First-principles data

Within r2SCAN, N₂Pr (C2/c, No. 15) is found to have a volume of 14.5 Å^3/atom.
Within r2SCAN, ZrN (P63/mmc) (no spin) is found to have a volume of 12.1 Å^3/atom. Experiment gives ZrN (Fm-3m) a volume of 11.99 Å³/atom (diffraction).
Within r2SCAN+U, MoSi2O7 (Pnnm) is found to have a volume of 15.7 Å^3/atom.
CaCu₂Ge₂K₂Se₆ (C2, No. 5) was studied in r2SCAN, where its volume equals 27.4 Å^3/atom.
AgZn3GaS5 (P1) was studied in r2SCAN, where its volume equals 20.4 Å^3/atom.
Within r2SCAN, In₃Li₂N₁₅Zr₁₀ (C2, No. 5) is found to have a volume of 12.0 Å^3/atom.
CoAlO3 (R-3) (no spin) was studied in r2SCAN, where its volume equals 8.5 Å^3/atom.
Within r2SCAN, CuNiPd₄ (P3̄m1, No. 164) is found to have a volume of 13.9 Å^3/atom.
Mo₃Sb₅Te₂ (I4/mmm, No. 139) was studied in r2SCAN+rVV10, where its volume equals 22.1 Å^3/atom.
K4ZnAs2 (R-3m) was studied in HSE06+D3, where its volume equals 34.2 Å^3/atom. Measurements on it find a volume of 36.67 Å³/atom (293 K, diffraction).
Within rev-vdW-DF2, F₂Ga₅InO₈ (C2/m, No. 12) is found to have a volume of 11.4 Å^3/atom.
RbK2SeF (Pna21) was studied in r2SCAN, where its volume equals 28.3 Å^3/atom.
Within r2SCAN, GaPd₂Sn₃ (I4̄2d, No. 122) is found to have a volume of 21.4 Å^3/atom.
Hf₃O₈Sn₂ (P2₁/c, No. 14) was studied in r2SCAN, where its volume equals 13.5 Å^3/atom.
Within r2SCAN, EuLa₂O₅Zn (I4/mcm, No. 140) is found to have a volume of 14.7 Å^3/atom.
Be₄MgSe₄Te (P2₁, No. 4) was studied in r2SCAN+rVV10, where its volume equals 19.7 Å^3/atom.
Within SCAN, Dy₂O₃ (Ia3̄, No. 206) is found to have a volume of 14.7 Å^3/atom. Measurements on Dy2O3 (Ia-3) find a volume of 15.01 Å³/atom (diffraction).
Si2C (P42/ncm) was studied in r2SCAN, where its volume equals 14.0 Å^3/atom.
Ta7Rh24Pt9 (P-6m2) was studied in r2SCAN, where its volume equals 14.6 Å^3/atom.
Within PBEsol, Re9Al8Si10 (I4mm) is found to have a volume of 13.4 Å^3/atom.
Within r2SCAN, CNb₂O₇ (P1̄, No. 2) is found to have a volume of 12.8 Å^3/atom.
PtSc₂ (Pnma, No. 62) was studied in r2SCAN, where its volume equals 20.4 Å^3/atom. Measurements on it find a volume of 20.24 Å³/atom (diffraction).
BeC₁₂Si₁₀W (P4̄2m, No. 111) was studied in r2SCAN, where its volume equals 10.5 Å^3/atom.
Rb2Mg2W3O12 (P213) was studied in r2SCAN, where its volume equals 16.7 Å^3/atom. As measured, Rb2Mg2W3O12 (P213) has a volume of 16.42 Å³/atom (296 K, diffraction).